{"formula": "In2GaAl2Sb5", "sg": "#160", "xc": "PET-OMat-S (machine-learned potential)", "arithmetic mean of the Voigt and Reuss shear moduli [GPa]": 22.52, "Young's modulus (Voigt–Reuss–Hill average) [GPa]": 57.31, "elastic stiffness c11 [GPa]": 75.49, "elastic stiffness c12 [GPa]": 27.51, "elastic stiffness c13 [GPa]": 22.09, "elastic stiffness c33 [GPa]": 83.25}
{"formula": "NaNbO3", "sg": "R3c", "case": "(11-20) surface, 8.1 Å film", "xc": "PBE0@PBE", "calculated lowest direct bandgap [eV]": 5.543, "lab value": "bulk NaNbO3 (Pbcm): smallest direct gap 4.45 eV (295 K, spectroscopic ellipsometry)"}
{"formula": "rock-salt calcium oxide(001)", "sg": "#225", "case": "film thickness 14.2 Å", "xc": "vdW-DF", "remark": "doubtful", "calculated lowest direct bandgap [eV]": 3.689, "lab value": "bulk CaO (Fm-3m): smallest direct gap 7.08 eV (assigned to Γ though others put the least direct gap at X, at an unstated temperature)"}
{"formula": "alpha-quartz GeO2", "sg": "P3221", "case": "(0001) surface, 9.5 Å film", "xc": "PBEsol", "ionization potential [eV]": 8.24}
{"formula": "K4HgP2", "sg": "R-3m", "case": "(11-20) surface, 14.0 Å film", "xc": "PBEsol", "average nearest-neighbor distance ⟨dNN⟩ [Å]": 2.843, "height difference between the highest and lowest nuclei in the film [Å]": 11.23, "separation of the closest pair of atoms [Å]": 2.386}
{"formula": "Sr4HfZrTi2O12", "sg": "Pmm2", "xc": "PBEsol", "mean nearest-neighbour (NN) distance of zirconium for a coordination number of 6 [Å]": 2.053}
{"formula": "BiSb3Te6", "sg": "#6", "case": "2D form, layer count 2", "xc": "r2SCAN+D4", "electron affinity χ [eV]": 4.21}
{"formula": "PdNiGe2(110)", "sg": "#25", "case": "film thickness 9.7 Å", "xc": "PBE", "remark": "doubtful", "electronic density of states near the Fermi level (within about 0.2 eV) [states/eV per atom]": 0.317}
{"formula": "3R-gallium selenide", "xc": "LDA", "remark": "doubtful: it includes the strain energy of another functional's geometry", "formation energy per atom [eV per atom]": -0.55, "lab value": "GaSe (phase not stated): formation enthalpy -158.99 kJ/mol (298 K)"}
{"formula": "cubic gallium nitride(110)", "case": "film thickness 6.4 Å", "xc": "PBEsol", "electron affinity χ [eV]": 4.22, "lab value": "GaN (wurtzite, P63mc): electron affinity 4.1 eV (298 K)"}
{"formula": "ZrMoS4", "sg": "#160", "case": "Hf on the Zr site (Hf_Zr), sublattice concentration 1/4", "xc": "rev-vdW-DF2", "remark": "doubtful: it includes the strain energy of another functional's geometry", "substitution energy E_sub [eV]": -0.18}
{"formula": "Sr2TiNbO6", "sg": "#123", "xc": "PBE", "mean atomic volume [Å^3/atom]": 12.8}
{"formula": "zinc-blende SiGe", "xc": "PBEsol", "longitudinal sound speed in the polycrystalline material [km s⁻¹]": 6.340, "aggregate shear-wave velocity VS [km s⁻¹]": 3.800, "Debye temperature from elastic constants [K]": 450.5}
{"formula": "gallium arsenide", "sg": "#156", "case": "Mn on the Ga site (Mn_Ga), sublattice concentration 1/18", "xc": "HSE03", "net spin magnetization integrated over the cell [μ_B]": 4, "largest local spin magnetic moment μ_spin [μ_B]": 4.192}
{"formula": "MgZn2Te3", "sg": "#44", "case": "Bi on the Zn site (Bi_Zn), sublattice concentration 1/10", "xc": "r2SCAN", "net spin magnetization integrated over the cell [μ_B]": 1, "largest local spin magnetic moment μ_spin [μ_B]": 0.314}
{"formula": "3C-SiC", "sg": "F-43m", "case": "(110) surface, 9.2 Å film, hydrogen-capped", "xc": "optB88-vdW", "calculated Eg [eV]": 2.20, "lab value": "bulk SiC (3C, F-43m): band gap 2.2 eV (bulk)"}
{"formula": "NbAs", "sg": "I41md", "case": "(110) surface, 8.5 Å film", "xc": "PBE", "remark": "doubtful: it includes the strain energy of another functional's geometry", "surface energy [J m-2]": 1.79}
{"formula": "RhPtAl2(110)", "sg": "#123", "case": "film thickness 6.6 Å", "xc": "PBEsol", "E_vac − EF [eV]": 4.92}
{"formula": "Hf3CN2(10-10)", "sg": "#164", "case": "film thickness 5.5 Å", "xc": "LDA", "surface energy [J m-2]": 3.36}
{"formula": "YSc2N3", "sg": "#139", "case": "C on the N site (C_N) (next to 5 Sc and 1 Y), sublattice concentration 1/15", "xc": "r2SCAN", "substitution energy E_sub [eV]": 4.03}
{"formula": "MgZnCdHgSe4", "sg": "#6", "xc": "HSE06@PBE", "calculated Eg [eV]": 1.35}
{"formula": "IrPdGe", "sg": "#129", "case": "neutral antisite Pd on the Ir sublattice (Pd_Ir), supercell of 24 atoms", "xc": "PBE", "electronic density of states near the Fermi level (within about 0.4 eV) [states/eV per atom]": 0.584}
{"formula": "Ba2SnO4", "sg": "Pbam", "case": "In substituting for Sn, 1 in 4", "xc": "SevenNet-0 (machine-learned potential)", "substitution energy E_sub [eV]": 1.23}
{"formula": "CaZnBiF", "sg": "P4/nmm", "case": "(100) surface, 4.2 Å film", "xc": "PBEsol", "calculated lowest direct bandgap [eV]": 0.161}